Calculated properties

We ran mBEEF on magnesium telluride (MgTe) (space group No. 160) (biaxial ε∥ = +1%, (0001) plane) and found that its V/N is 34.2 Å³/atom. When unstrained MgTe (P63mc) is measured, the volume is 33.00 Å³/atom (diffraction).
We ran PET-OMat-S (machine-learned potential) on the molybdenum vanadium carbide MoVC (space group No. 11) and found that its GH is 115.2 GPa, its polycrystalline Young's modulus (Hill) is 295.4 GPa, its Poisson's ratio νH in the Hill approximation is 0.282, its longitudinal sound speed in the polycrystalline material is 7.143 km/s, its polycrystalline transverse sound velocity is 3.932 km/s and its Debye characteristic temperature from elastic data is 573.0 K.